Simulation summary

- tetragonal CaLaIr4As4 [P4/mmm, #123]: r2SCAN meta-GGA a-axis lattice constant 4.044 Å, cell parameter along the c axis 11.84 Å, mass density 10.70 g/cm^3, mean distance to the closest neighbouring atom 2.618 Å, avg. distance from As to its 4 NNs 2.463 Å
- trigonal BaBi2O6 [P-31m, #162]: mBEEF calculated VBM–CBM gap 1.97 eV; vs experiment: band gap 2.6 eV (powder, 295 K, diffuse reflectance)
- cubic Nb6VAl [Pm-3, #200], substitutional hafnium impurity at the vanadium site (Hf_V), 1/4 substitution: DFT-LDA density of states N(E) averaged over approximately E_F ± 0.4 eV 1.077 states/eV per atom
- monoclinic MnFe8Pt3 [P2/m, #10], substitutional lead impurity at the platinum site (Pb_Pt) (next to 11 Fe and 1 Mn), 1/6 substitution: HSE06 hybrid DFT (remark: not the ground state; doubtful: it includes the strain energy of another functional's geometry) substitutional energy 2.33 eV
- Sc2MoSi2 [P4/mbm], Ta substituting for Sc, 1 in 12: SevenNet-0 (machine-learned potential) substitutional energy -0.02 eV
- rhombohedral CsCeS2 [R-3m, #166], (11-20) facet, 4.2 Å thick film: rMS-RPBEl magnetic moment 0.25 μB per atom
- orthorhombic La2Y2BiSb [Imma, #74]: r2SCAN meta-GGA mass density 6.780 g/cm^3, mean distance to the closest neighbouring atom 3.318 Å, a-axis lattice constant 6.572 Å, unit cell dimension b 6.573 Å, cell parameter along the c axis 17.83 Å, avg. distance from Bi to its 9 NNs 3.360 Å
- monoclinic NiCuS4 [C2/c, #15]: rVV10 (remark: without LO-TO splitting) highest optical phonon frequency at Γ 452 cm-1
- Pd4Au5, slab cut parallel to the (001) plane, thickness ≈ 12 Å, indexed as {100} in the underlying cubic cell: HSE12 density of states N(E) averaged over approximately E_F ± 0.2 eV 0.288 states/eV per atom
- tetragonal TiNi5Si [P4/mmm, #123], substitutional iron impurity at the nickel site (Fe_Ni) (12-fold site), 1/20 substitution: optB86b-vdW (remark: doubtful: it includes the strain energy of another functional's geometry) substitutional energy 0.43 eV
- orthorhombic Ru2NiAg [Cmmm, #65]: r²SCAN+SOC density of states N(E) averaged over approximately E_F ± 0.4 eV 1.346 states/eV per atom
- Zr2Ge [P-62m], (10-10) surface, 19.2 Å film: DFT (PBEsol) specific surface energy 2.05 J/m2